Simulation summary

Calculations on Pb4SnTe5 [R-3m] with DFT-r2SCAN yield an a-axis length of 4.597 angstrom, a unit-cell parameter c of 56.35 angstrom, a volumetric mass density of 7.659 g cm⁻³, a mean nearest-neighbor separation of 3.244 angstrom, a smallest first-neighbour distance of tellurium of 3.202 angstrom and a longest Te–X distance (X = first-shell neighbor) of 3.269 angstrom. In the lab, unstrained MoNi4 (I4/m) shows a volume of 11.66 Å³/atom (diffraction). Calculations on D1a MoNi4 ((001) biaxial strain, ε = +1.5%) with HISS yield a volume of 11 A^3/atom. Calculations on Ni3RhSi8 [Pm-3m] with DFT-r2SCAN yield a density of states N(E) averaged over approximately EF ± 0.4 eV of 0.171 states/eV per atom and a Γ-point frequency of the computational cell's topmost phonon branch of 446.5 cm⁻¹. With MACE-MPA-0 (machine-learned potential), we obtain for CuCNO [P63mc] a volume of 14 A^3/atom. Calculations on Cs2LiInF6 [P-3m1] (under +1.5% shear between [11-20] and [0001]) with DD-r2SCANH yield a theoretical bandgap of 11.2 eV. Calculations on ordered Cd0.5Hg0.5S [C2] (+2.4% biaxial (010) strain at constant perpendicular cell length) with DFT-r2SCAN yield an elastic strain energy of 7.089 meV atom⁻¹ and an average in-plane normal stress (+ tensile, − compressive) of 1.925 GPa. Calculations on W2RuAg [Cmmm] with DFT-PBEsol yield a volume of 15 A^3/atom. With DFT-r2SCAN, we obtain for CaIr2SiGe [I4mm] a ΔHf of -0.9 eV/atom. Experimentally, unstrained BaZrO3 (Pm-3m) has a volume of 14.73 Å³/atom (diffraction). With DFT-r2SCAN, we obtain for cubic BaZrO3 [Pm-3m] (+1% uniaxial strain along [001]) a volume of 15 A^3/atom. With PET-MAD-S 1.6 (machine-learned potential), we obtain for Sc4Zn3Si [R-3m] a lowest zone-centre optic mode frequency (negative when imaginary) of 92.21 cm⁻¹. Calculations on Mg2NiAg [P4/mmm] with SCAN+rVV10 yield a ΔHf of -0.2 eV/atom. Calculations on La2Sr2S3OCl2 [Pm] with DFT-PBEsol yield a volume of 36 A^3/atom. With DFT-PBEsol, we obtain for Sn3Si11 [R3m] (using the Ge3Si11 cell parameters) a density of states N(E) averaged over approximately EF ± 0.4 eV of 0.120 states/eV per atom. With OFR2, we obtain for ordered Hf2.5Zr0.5Rh2Cu [I4/mmm] a density of states N(E) averaged over approximately EF ± 0.4 eV of 0.760 states/eV per atom and an enthalpy of mixing ΔH_mix from the P4/mmm end members Hf3Rh2Cu and Zr3Rh2Cu of 7.603 meV atom⁻¹. Calculations on ScPt2In [Cmcm] with SevenNet-0 (machine-learned potential) (remark: without LO-TO splitting) yield a highest phonon wavenumber at q = 0 (without LO–TO splitting) of 211 cm⁻¹. Calculations on Al3N2P [I-4m2] with DFT-r2SCAN yield a ΔHf of -1.1 eV/atom. With TM, we obtain for TiSnS2Se2 [Pm] a density of states N(E) averaged over approximately EF ± 0.2 eV of 0.214 states/eV per atom. Calculations on EuGe2-type barium silicide (uniaxial ε_[11-20] = -2.4%, ε⊥ = 0) with r2SCAN+SOC yield a density of states N(E) averaged over approximately EF ± 0.2 eV of 0.287 states/eV per atom, an avg. Fermi velocity vF of 5.780 10⁵ m/s, an elastic strain energy of 5.950 meV atom⁻¹ and a uniaxial stress (tension positive) of -3.203 GPa. With DFT-HSE06, we obtain for AuInS2 [R-3m] ([0001] axis strained uniaxially by +2%) a theoretical bandgap of 1.7 eV. Calculations on RhNiP [F-43m] with PET-OMat-S (machine-learned potential) yield a ΔHf of -0.6 eV/atom. Calculations on AlBN2 [P-4m2] (P = 5 GPa) with r2SCAN-L yield a theoretical Eg^dir of 3.420 eV. Calculations on Ag4In [C2/m] with DFT (LDA) (remark: doubtful: it includes the strain energy of another functional's geometry) yield a ΔHf of 0.0 eV/atom. Calculations on CaWS4 [I41/a] with MACE-MPA-0 (machine-learned potential) yield a volume of 24 A^3/atom. Calculations on Cd4Hg2S3Te2Se [Cm] with vdW-DF3-opt1 yield a ΔHf of -0.4 eV/atom. With DFT-r2SCAN, we obtain for Ba2Rh2Zn [R-3m] ((0001) biaxial strain, ε = -1.6%) an a-axis length of 4.440 angstrom, a unit-cell parameter c of 28.33 angstrom, a volumetric mass density of 5.624 g cm⁻³, a mean nearest-neighbor separation of 2.653 angstrom, a smallest first-neighbour distance of rhodium of 2.571 angstrom and a longest Rh–X distance (X = first-shell neighbor) of 2.776 angstrom. Calculations on ordered MgSe0.125S0.125Te0.75 [Pm] with DFT (LDA) yield a ΔHf of -1.0 eV/atom. Calculations on Cs4Pt2S2TeSe [Cm] with DSH yield a theoretical bandgap of 2.9 eV. With DFT-r2SCAN, we obtain for BeZn3Se4 [Pm] ((010) biaxial strain, ε = +1.6%) a longest Zn–X distance (X = first-shell neighbor) of 2.511 angstrom and a strain perpendicular to the (010) plane of -1.101 %. With DFT-r2SCAN, we obtain for AuNi2Zn [I-4m2] (using the AuCu2Zn cell parameters) a mean nearest-neighbor separation of 2.671 angstrom and a ⟨dNN⟩ (Ni site, 12-fold coordination) of 2.675 angstrom. Calculations on TaCdAg [P4/nmm] with r2SCAN-L yield a density of states N(E) averaged over approximately EF ± 0.2 eV of 0.648 states/eV per atom. With DFT-PBEsol, we obtain for CdY2Ag [P4/mmm] (using the MgY2Ag cell parameters) (remark: without LO-TO splitting) a highest phonon wavenumber at q = 0 (without LO–TO splitting) of 144 cm⁻¹. With DFT-PBEsol, we obtain for NaCeSe2 [R-3m] a volume of 27 A^3/atom.